First-principles data

When a two-dimensional crystal of 6R-lead diiodide (2 layers) is calculated with revPBE+D3(BJ), the cleavage energy is 0.3 J/m². We ran PBE on the (010) facet of Ge2NiPt (space group P21/m) (5.4 Å film) and found that its work function is 4.6 eV. When neutral antisite Cd on the Te sublattice (site 1 of 6) in CdPbTe2 (space group P1) (24-atom cell, from the pure elements) is calculated with SevenNet-0 (machine-learned potential), the defect formation energy is 1.0 eV. When the (10-10) facet of hcp palladium (14.4 Å film) is calculated with r2SCAN, the density of states within about 0.2 eV of the Fermi level is 1.658 states/eV per atom. When a neutral Ca vacancy in CaCo2P2 (space group I4/mmm) (25-atom cell) is calculated with PBEsol, the density of states within about 0.4 eV of the Fermi level is 0.665 states/eV per atom, the spin polarisation near the Fermi level is 15.03 %, the net spin moment of the cell is 4.654 μB and the largest spin moment on one atom is 0.461 μB. When a neutral Se monovacancy (site 2 of 3) in GaIn3SSe3 (space group P3m1) (32-atom cell) is calculated with PBE+D3(BJ), the mean outward shift of the defect site's first shell of neighbours is -0.271 Å and the largest shift of a host atom is 0.278 Å. When Br6IrRu (space group P-31m) is calculated with PBE+D3(BJ), the density of states within about 0.4 eV of the Fermi level is 0.375 states/eV per atom. When Se substituting for As in AsBi3Ga4 (space group Amm2) (1 in 4) is calculated with PBE+D4, the density of states within about 0.4 eV of the Fermi level is 0.171 states/eV per atom. We ran PBE on the (100) facet of iron(II) chloride (space group P42/mnm) (8.9 Å film) (remark: not the ground state) and found that its spin polarisation near the Fermi level is -100 % and its largest spin moment on one atom is 3.436 μB. We ran PET-MAD-S 1.6 (machine-learned potential) on Ag3As2Ca3P (space group P-6) and found that its shear modulus (Hill average) is 40.52 GPa, its Young's modulus (Hill average) is 100.8 GPa, its highest zone-centre vibration of the computed cell is 243.3 cm⁻¹, its energy of mixing from CaAgP and CaAgAs in the P-62m structure is 0.225 meV/atom, its Poisson's ratio (Hill average) is 0.244 and its longitudinal speed of sound in a polycrystal is 4.653 km/s. When the (111) surface of Fe3Ge (space group Pm-3m) (10.5 Å film) is calculated with PBEsol, the work function is 4.7 eV. When strontium magnesium niobate (space group P-3m1) is calculated with PBE, the energy of formation is -2.9 eV per atom. We ran WC on Al4Co2IrNi (space group Pmmm) and found that its density of states within about 0.4 eV of the Fermi level is 0.451 states/eV per atom, its spin polarisation near the Fermi level is 7.33 % and its largest spin moment on one atom is 0.292 μB. When a two-dimensional crystal of Al2SeTe is calculated with HSE06 (remark: doubtful), the electron affinity is 3.4 eV. We ran revPBE on the (110) facet of cubic gallium(III) antimonide (8.8 Å film) and found that its theoretical smallest direct gap is 0.916 eV. When bulk GaSb (zincblende, F-43m) is measured, the band gap is 0.81 eV (4 K). When the (11-20) facet of CdHgS4Zn2 (space group P3m1) (10.0 Å film) is calculated with PBE+D4 (remark: doubtful: it includes the strain energy of another functional's geometry), the surface energy is 0.4 J/m². We ran SCC-DFTB (tight binding) on the (11-20) surface of hcp Ag (space group P63/mmc) (8.6 Å film) and found that its theoretical band gap is 0.0 eV. Experimentally, bulk Ag (phase not stated) has a band gap of 0 eV (a metal, no gap). When the (010) facet of Ge2Si4W3 (space group Fmm2) (6.9 Å film) is calculated with PBEsol (remark: doubtful: it includes the strain energy of another functional's geometry), the surface energy is 2.1 J/m². When the (11-20) facet of AlAsPTl (space group P3m1) (8.2 Å film) is calculated with HSE06+D3(BJ), the electron affinity is 3.9 eV. We ran SevenNet-l3i5 (machine-learned potential) on the (010) facet of O4SiSn (space group Cmmm) (6.4 Å film) and found that its surface energy is 0.9 J/m². We ran HSE06 on a two-dimensional crystal of MoTe4W (space group Cm) (4 layers) (remark: doubtful) and found that its ionization potential is 5.1 eV. When Hf3O8W (space group C222) is calculated with MACE-MPA-0 (machine-learned potential), the volume is 14 Å³ per atom. We ran r2SCAN on the (001) facet of C11b niobium disilicide (12.2 Å film) (remark: doubtful: it includes the strain energy of another functional's geometry) and found that its surface energy is 1.8 J/m². When AlGeNi12Si2 (space group I4/mmm) is calculated with WC (remark: doubtful), the density of states within about 0.4 eV of the Fermi level is 0.650 states/eV per atom. When the (001) surface of CsSbO2 (space group C2/c) (4.7 Å film) is calculated with LDA, the electron affinity is 2.2 eV. When neutral Cu in an interstitial position in AsGa3Sb2 (space group P3m1) (24-atom cell) is calculated with rVV10, the density of states within about 0.4 eV of the Fermi level is 0.138 states/eV per atom. When a (0001) slab of tantalum disilicide (about 9 Å thick, with W for the outermost Ta) is calculated with PW91, the work function is 4.6 eV. We ran MACE-MPA-0 (machine-learned potential) on Al2BaP2 (space group P63/mmc) and found that its elastic constant C44 is 47.69 GPa, its Poisson's ratio (Hill average) is 0.247, its longitudinal speed of sound in a polycrystal is 5.914 km/s, its transverse speed of sound in a polycrystal is 3.427 km/s and its elastic Debye temperature is 391.0 K. We ran PBEsol on the (110) facet of Hg2Mg (space group I4/mmm) (8.3 Å film) and found that its density of states within about 0.2 eV of the Fermi level is 0.427 states/eV per atom. When a neutral Mg monovacancy in Li11Mg (space group P-6m2) (48-atom cell) is calculated with PBEsol, the density of states within about 0.4 eV of the Fermi level is 0.463 states/eV per atom. When the (110) facet of zinc-blende magnesia (6.5 Å film) is calculated with rigid-ion Morse (force field), the surface energy is 1.3 J/m². As measured, MgO (Fm-3m) has a surface energy of 1.2 J/m² (single crystal, solid-vapour). When neutral O in an interstitial position in MgSi2 (space group R-3m) (48-atom cell) is calculated with revPBE+D3(BJ), the density of states within about 0.4 eV of the Fermi level is 0.210 states/eV per atom.